Formula  Space group  Case  Theory  Remark  Result  experiment
Al1 Ga1 N1 Sb1  #156  -  GGA-PBEsol  -  density of states within about 0.2 eV of the Fermi level 0.375 states/eV per atom  -
Co3 Pd1 Pt2  #123  uniaxially strained by +0.8% along [110]  GGA-PBEsol  -  mean transverse strain -0.283 %  -
In1 N5 Sc4  #166  uniaxially strained by +1.5% along [112̄0], zero transverse strain  PET-MAD-S 1.6 (machine-learned potential)  -  energy relative to the unstrained cell 3.186 meV/atom; uniaxial stress, positive in tension 5.808 GPa  -
C2 Ge5 Si3  #160  (0001) biaxial strain, ε = +3%  MACE-MPA-0 (machine-learned potential)  -  volume 18 Å³/atom  -
As1 In3 P2  #156  -  GFN1-xTB (tight binding)  -  volume 27 Å³/atom  -
N7 V5 W2  #187  -  SCAN  -  density of states within about 0.4 eV of the Fermi level 0.333 states/eV per atom  -
I3 In6 N1  #225  -  GGA-PBEsol  -  energy of formation 0.2 eV/atom  -
Zr2CSi  Pmc21  -  PET-OMAD-S (machine-learned potential)  -  energy of formation -0.6 eV/atom  -
inverse perovskite Ca₃PbO  -  under an applied pressure of 2 GPa  HSE03  -  computed band gap 0.2 eV  -
Al1 As3 Ga1 In1  #156  uniaxially strained by +1.5% along [112̄0], zero transverse strain  GFN1-xTB (tight binding)  without LO-TO splitting  top optical phonon 320 cm-1  -
Cd1 Mn2 O6 Sn1  #146  using the CoMn₂SnO₆ cell parameters  GGA-PBE  -  density of states within about 0.2 eV of the Fermi level 0.355 states/eV per atom; spin polarisation near the Fermi level 98.10 %; largest spin moment on one atom 3.830 μB  -
antimony telluride (Sb₂Te₃)  -  two-dimensional (2D) nanosheet, strained +1.5% along both in-plane axes  PBEsol+D3(BJ)  -  computed band gap 0.5 eV  -
rock salt hafnium nitride  -  -  LDA  -  volume 11 Å³/atom  volume 11.53 Å³/atom (diffraction)
dolomite-type MgCdC₂O₆  -  -  GGA-PBE  doubtful  hole mass (harmonic mean over directions) 2.985 m_e  -
Fe1 Mn1 Ni1  #107  uniaxially strained by +2.25% along [001]  GGA-PBEsol  not the ground state  density of states within about 0.2 eV of the Fermi level 1.420 states/eV per atom; mean Fermi velocity 2.213 10⁵ m/s; spin polarisation near the Fermi level 46.62 %; largest spin moment on one atom 2.291 μB  -
Ga1 In1 O6 Sc2  #164  -  PW91  -  hole mass (harmonic mean over directions) 0.689 m_e  -